Calculated properties

With mBJ, we obtain for SnSi3Ge4 (space group Amm2) a theoretical smallest direct gap of 0.501 eV.

With rSCAN, we obtain for rhombohedral AlBiO3 (space group #155) (cell parameters taken from InAlO3) a theoretical smallest direct gap of 1.339 eV.

Calculations on cubic Ag2O (space group Pn-3m) (+0.75% uniaxial strain along [110]) with HSE03 yield a theoretical smallest direct gap of 0.980 eV. In the lab, unstrained Ag2O (Pn-3m) shows a band gap of 1.2 eV.

Calculations on rhombohedral N8SiZr5 (space group #166) with PBE yield a theoretical smallest direct gap of 0.815 eV.

With HSE06@PBE, we obtain for rutile O2Sn (ε_[100] = -1%, uniaxial) a theoretical smallest direct gap of 2.745 eV. Experiment gives unstrained O2Sn (P42/mnm) a band gap of 3.6 eV (bulk).

With r2SCAN, we obtain for jadeite (AlNaO6Si2) (space group #15) (-0.75% isotropic strain within the (001) plane) a theoretical smallest direct gap of 6.462 eV.

Calculations on a two-dimensional (2D) nanosheet of HfSe4Zr (+3% equibiaxial in-plane strain) with HSE06@PBE yield a theoretical smallest direct gap of 1.654 eV.

Calculations on hexagonal BiNa3 (space group #194) with HSE06 yield a theoretical smallest direct gap of 0.256 eV. Measurements on BiNa3 (bilayer (two triple layers), (001) oriented, P63/mmc) find a band gap of 0.41 eV (few layers, film, 2 layers, 5 K, scanning tunnelling spectroscopy).

Calculations on tetragonal NaO3Sb (space group #127) (under 8 GPa pressure) with LDA yield a theoretical smallest direct gap of 2.266 eV. Experimentally, NaO3Sb (ilmenite, R-3) at ambient pressure has a band gap of 3.6 eV.

With GW (G₀W₀@PBE), we obtain for trigonal Cu2GaO4Sc (space group #164) a theoretical smallest direct gap of 2.860 eV.

With HSE06, we obtain for 4H-CSi (P63mc starting geometry (form 2)) a theoretical smallest direct gap of 4.423 eV. Measurements on CSi (cubic, F-43m) find a smallest direct gap of 6.0 eV (300 K).

Calculations on rutile O2Ti (-1.5% isotropic strain within the (001) plane) with GFN1-xTB (tight binding) yield a theoretical smallest direct gap of 1.449 eV. Experiment gives unstrained O2Ti (rutile, P42/mnm) a smallest direct gap of 3.2 eV.